Crystal  Space group  System  Method  Remark  net magnetization [μB/atom]  experiment
orthorhombic AgCo7  No. 42  -  DFT (PBEsol)  -  1.39  -
tetragonal PdMn3Ti4  No. 123  +0.8% uniaxial strain along [110]  DFT (r2SCAN)  doubtful  0.16  -
Ta2TiWCo8  P-4m2  -  DFT (LDA)  -  0.18  -
tetragonal MnAl (manganese aluminum)  No. 123  +3% uniaxial strain along [110], other dimensions held  DFT (r2SCAN)  -  1.35  -
Co3Sn2S2  R-3m  -  BLYP  -  0.14  saturation moment per atom = 0.1412 μB (single crystal, 50 K, saturation magnetisation from M-H loop)
monoclinic NiCo2Ru  No. 8  +4.5% biaxial strain in the (010) plane, other dimensions held  DFT (PBEsol)  -  0.98  -
rhombohedral Ga3Co4Fe  No. 166  -3% biaxial strain in the (0001) plane, other dimensions held  DFT (PBEsol)  -  0.63  -
orthorhombic Al6Zn6Y2Gd  No. 69  -  DFT (r2SCAN)  -  0.48  -
tetragonal Ir2USi2  No. 129  -  hybrid DFT (HSE06)  not the ground state  0.46  -
tetragonal NiSr2O2Cl2  No. 139  spins ferromagnetic  DFT (r2SCAN)  -  0.16  -
tetragonal Ni2NpGe2  No. 123  -  hybrid DFT (HSE06)  -  0.00  -
tetragonal Ni6FeZr  No. 123  -  DFT (PBEsol)  -  0.57  -
monoclinic MnMgO2  No. 11  +2.25% shear strain between [100] and [010]  DFT (r2SCAN)  -  0.00  -
rhombohedral CrP2Se6  No. 146  -1.5% biaxial strain in the (0001) plane  r2SCAN+rVV10  -  0.22  -
tetragonal CoLaGe  No. 129  spins alternating (100) planes  DFT (r2SCAN)  -  0.00  -
monoclinic bismuth manganese trioxide  No. 15  spins alternating (100) planes  AM05  -  0.20  BiMnO3 (monoclinic distorted perovskite, C2/c): saturation moment per atom = 0.72 μB (ceramic, 5 K, magnetometry)
rhombohedral CrLaS3  No. 148  -  DFT (LDA)  -  0.00  -
rhombohedral Mn2O3 (dimanganese trioxide)  No. 148  -1% biaxial strain in the (0001) plane  SCAN+rVV10  -  1.60  -
monoclinic MnI2 (manganese diiodide)  No. 12  on the lattice of MnAt2  MS1  -  0.00  -
AlFe2B2 MAB phase  -  spins up-up-down  WC  -  0.21  AlFe2B2 (orthorhombic AlFe2B2 type, Cmmm): saturation moment per atom = 0.5 μB (powder, SQUID magnetometry)
GdScSi  I4/mmm  +4.5% biaxial strain in the (001) plane  MGGAC  -  2.66  -
Ta7Fe6  R-3m  -  DFT (PBEsol)  -  0.51  -
tetragonal Au3Mn2  No. 139  +1% biaxial strain in the (001) plane  DFT (LDA)  -  1.56  -
tetragonal Fe9PdCo2  No. 123  -  DFT (PBEsol)  -  2.23  -
rhombohedral MoKBr6  No. 166  -  DFT (r2SCAN)  -  0.12  -
orthorhombic ZnNiCoO4  No. 74  at 10 GPa  DFT (PBEsol)  -  0.14  -
orthorhombic Mn2CsF5  No. 74  -  PBE+U  -  0.00  -
trigonal ReNa2F6  No. 164  -  AM05  -  0.33  -
UAsTe  P4/nmm  +4.5% biaxial strain in the (001) plane, other dimensions held  DFT (r2SCAN)  -  0.86  unstrained UAsTe (I4/mmm): saturation moment per atom = 0.43 μB (magnetization)
CeGd2In3  P4/mmm  -  HISS  -  2.76  -
monoclinic PtMnO4  No. 12  -  PBE0  -  0.50  -
Ti2CrIr2CuGa2  P-4m2  P-4m2 order with 100% unlike pairs  BEEF-vdW  -  0.19  -